HSE06@PBE gives Na2BiSbO6 (R3) (+1% biaxial strain in the (0001) plane) a theoretical lowest direct bandgap of 2.852 eV. Tersoff (force field) predicts that zinc-blende SiGe (F-43m) has a G_Hill of 56.96 GPa, a VRH Young's modulus of 140.1 GPa, a total-energy difference E − E_R3 of -301.4 meV per atom, a Poisson's ratio (Voigt–Reuss–Hill average) of 0.230, a theoretical Vickers hardness (H_v, empirical model) of 8.601 GPa and a longitudinal acoustic velocity (polycrystalline average) of 6.424 km s⁻¹. HSE gives FeZrO3 (R3c) a theoretical band gap E_g of 3.26 eV. r²SCAN predicts that Ba4PbZr5O15 (Cmmm) has a theoretical lowest direct bandgap of 3.945 eV. PET-OMAD-S (machine-learned potential) gives SnGeSi4N8 (Pm) a bulk modulus B_0 of 170 GPa. GFN1-xTB (tight binding) gives WMoS4 (P-6m2) (+4.5% (0001) biaxial strain) (remark: doubtful: it relaxed to a cell whose proportions differ from the given one's by over 8%) a theoretical band gap E_g of 0.18 eV. Measurements on unstrained WMoS4 (alloy, P63/mmc) find a band gap of 1.4 eV (photoluminescence at ambient conditions). rigid-ion Morse (force field) predicts that SnGeSi2O8 (Pmmm) has a bulk modulus B_0 of 278 GPa. HSE06@PBE predicts that In6PtGe2O9 (Fm-3m) (+1% biaxial strain in the (001) plane) has a theoretical lowest direct bandgap of 2.270 eV. PET-OMAD-S (machine-learned potential) gives TiNbO4 (Cmmm) (-3% biaxial strain in the (100) plane) a volume per atom of 10.5 A^3/atom. r²SCAN gives a freestanding sheet of SnSb2Te4 an electron affinity χ of 4.21 eV. GGA-PBEsol gives NbWO5 (Amm2) a volume per atom of 13.5 A^3/atom. DFT-LDA predicts that AgRu3 (Pm-3m) (remark: doubtful) has a G_Hill of 118.6 GPa, a VRH Young's modulus of 313.6 GPa, a second-order elastic constant C11 of 403.6 GPa, a second-order elastic constant C12 of 238.9 GPa, a second-order elastic constant C44 of 151.5 GPa and a Poisson's ratio (Voigt–Reuss–Hill average) of 0.322. PET-MAD-S 1.6 (machine-learned potential) predicts that In4O4SSe (Pmmm) (+1% (001) biaxial strain) has a total energy per atom referenced to zero strain of 2.326 meV per atom and a ⟨σ_∥⟩ (tension positive) of 2.131 GPa. GGA-PBEsol predicts that GeSnO4 (Cmmm) (uniaxial [010] strain of -1.5%) has a distance from tin to the furthest atom in its first coordination sphere of 2.048 Å and an average lateral strain of 0.149 %. GGA-PBEsol gives HfNbO4 (P-4m2) a formation energy of -3.04 eV per atom. AM05 gives 2H-CuInO2 (P63/mmc) (uniaxial [0001] strain of +3%) a volume per atom of 13.7 A^3/atom. Experimentally, unstrained CuInO2 (R-3m) has a volume of 13.60 Å³/atom (diffraction). GGA-PBE gives ZrTi2Si2Ge (Cmmm) a distance from silicon to the furthest atom in its first coordination sphere of 3.051 Å. Tersoff (force field) gives GeSi3 (P3m1) (+1.2% (0001) biaxial strain) a volume per atom of 21.0 A^3/atom. r²SCAN predicts that Mg2MnVF10 (P21/c) has a net magnetization of 0.00 μB per atom. RPBE predicts that Nb3CrN4 (Imm2) (-0.5% (010) biaxial strain) (remark: doubtful: it includes the strain energy of another functional's geometry) has a total energy per atom referenced to zero strain of 7.844 meV per atom. r²SCAN gives SrCaHf2O6 (I-42m) a unit-cell parameter a of 5.663 Å, a cell length c of 8.228 Å, a density of 7.308 g cm⁻³ and an average nearest-neighbor distance ⟨d_NN⟩ of 2.159 Å. GGA-PBEsol gives ScInN2 (C2/m) (under biaxial strain of +3% in the (001) plane, other dimensions fixed) a theoretical lowest direct bandgap of 0.947 eV. GFN1-xTB (tight binding) gives B3 AlAs (-1.6% (110) biaxial strain) a total energy per atom referenced to zero strain of 4.152 meV per atom and a ⟨σ_∥⟩ (tension positive) of -1.899 GPa. GGA-PBEsol predicts that Si2GeO6 (C2) has a volume per atom of 13.1 A^3/atom.